L-antimony(III) oxyfluoride, gap: HSE06, wavelength: 193, period: 100, width: 30, height: 150 by r²SCAN with the gap of HSE06, with independent particles → n_film(193 nm) 2.11, thin-film extinction coefficient (k) at λ = 193 nm 1.16
tetragonal LaC2 [I4/mmm] by PBEsol, at 300 K with vibrations → finite-temperature volume V at 300 K (DFT-PBEsol, vibrations included) 16.66 Å3/atom; vs measured: volume = 16.95 Å³/atom (diffraction)
HfRb2O3 [Cmc2_1] by r2SCAN → total (electronic + ionic) dielectric constant 6.0
ScYTe3Se [P-1], temperature: 600, bands: hse06, carriers: electrons, doping: 19 by AMSET without the carriers' screening of phonons (r²SCAN's bands fitted to HSE06's, with spin-orbit coupling) → AMSET electron drift mobility at T = 600 K 20 cm2/V·s, electron mobility μe at 600 K along the second-highest-mobility axis (AMSET) 1 cm2/V·s, Fröhlich scattering fraction for electrons in the impurity-free crystal at 600 K 61 %, Fröhlich scattering rate for electrons in the pristine material at 600 K 149.3 per ps, AMSET carrier mobility at an n-type doping level of 10¹⁹ cm⁻³ and T = 600 K 19 cm2/V·s, electrical conductivity at an electron concentration of 10¹⁹ cm⁻³ and 600 K (AMSET) 31 S/cm
Nb6IrSi [Pmna], (102) surface by r2SCAN → surface energy γ 2.52 J m-2
monoclinic zinc tungstate by r²SCANh → optical permittivity ε_opt 4.60, min ω_opt(Γ) 88 1/cm, maximum zone-center phonon frequency with LO-TO splitting 923 1/cm
Hg2Cd2GeS6 [Cc], (100) surface by r²SCAN+rVV10 → surface energy γ 0.45 J m-2
ScSbO4 [P2/c] by r2SCAN → κL along a at 300 K (BTE, r2SCAN) 14.98 W m⁻¹ K⁻¹, κph(300 K) parallel to b from the Peierls–Boltzmann equation at the r²SCAN level 14.57 W m⁻¹ K⁻¹, lattice thermal conductivity κL in the c direction at 300 K from the phonon BTE with the r2SCAN functional 18.04 W m⁻¹ K⁻¹, phonon mean free path at which the normalized cumulative κL reaches 0.5 (BTE with r2SCAN, T = 300 K) 58.9 nm, directionally averaged lattice thermal conductivity κl at 300 K for a monoisotopic composition (Peierls–Boltzmann equation, r2SCAN) 15.92 W m⁻¹ K⁻¹, four-phonon contribution to the total scattering rate of heat-carrying phonons at 300 K (BTE, r2SCAN) 2.0 %